Computed values

Task: estimate the PET-MAD-S 1.6 (machine-learned potential) result for orthorhombic Al3Au2GaZr2 (No. 69).
Answer: Voigt–Reuss–Hill shear modulus 57.49 GPa, Hill-averaged Young's modulus 146.9 GPa, ν_VRH 0.278, polycrystalline longitudinal elastic wave velocity v_l 4.616 km/s, v_t (polycrystal) 2.562 km/s and Debye temperature from elastic wave velocities 328.9 K

Q: What does r2SCAN give for orthorhombic Fe5PdPt6 (No. 65)?
A: The average DOS within approximately ±0.4 eV of the Fermi level is 0.635 states/eV per atom, the near-E_F spin polarization is -52.02 % and the largest local spin magnetic moment μ_spin is 3.437 μB.

Q: What does PBEsol+SOC give for hexagonal CoCu7 (No. 187)?
A: The average DOS within approximately ±0.2 eV of the Fermi level is 0.720 states/eV per atom, the largest local spin magnetic moment μ_spin is 1.117 μB and the maximum absolute site-resolved orbital moment m_orb is 0.104 μB.

Task: estimate the LDA result for tetragonal Al2MgSiZn (No. 107) (uniaxially strained by +3% along [110]).
Answer: average DOS within approximately ±0.2 eV of the Fermi level 0.324 states/eV per atom, strain energy E_s 3.324 meV atom⁻¹ and uniaxial stress (tension positive) 2.078 GPa

Task: estimate the r2SCAN result for orthorhombic As2Bi3Ga3In2 (No. 44) (under biaxial strain of -0.75% in the (001) plane).
Answer: distance from In to its farthest first-shell neighbor 2.869 Å and (001) out-of-plane strain 0.764 %

Task: estimate the PBEsol result for rhombohedral O6PbSr2Ti (No. 148) (remark: doubtful).
Answer: directional harmonic mean hole mass ⟨1/m_h*⟩⁻¹ 1.823 mₑ

Task: estimate the PET-OMAD-S (machine-learned potential) result for hexagonal AuNiSn (No. 189) (under biaxial strain of +1.6% in the (11-20) plane).
Answer: mean atomic volume 17 Å³/atom

Q: What does SevenNet-l3i5+D3(BJ) (machine-learned potential) give for H8TiP2F6 (P-3m1) (remark: without LO-TO splitting)?
A: The maximum zone-center phonon frequency (no LO-TO splitting) is 2651 cm⁻¹.

Task: estimate the PBEsol result for tetragonal ordered Hf0.5Ti0.5O2 (No. 113) (+1.6% equibiaxial strain in (001), other strain components zero).
Answer: strain energy E_s 7.424 meV atom⁻¹ and mean in-plane normal stress in the tension-positive convention 6.709 GPa

Q: What does r2SCAN+rVV10 give for rhombohedral As2PbS4 (No. 166)?
A: The K_0 is 43 GPa.

Q: What does MACE-MPA-0 (machine-learned potential) give for tetragonal Be2Hg2Te5Zn (No. 119) (remark: without LO-TO splitting)?
A: The maximum zone-center phonon frequency (no LO-TO splitting) is 478 cm⁻¹.

Q: What does r2SCAN+rVV10 give for orthorhombic scandium disilicide (ScSi2) (No. 63)?
A: The mean atomic volume is 17 Å³/atom.
As measured, ScSi2 (P6/mmm) has a volume of 15.02 Å³/atom (diffraction).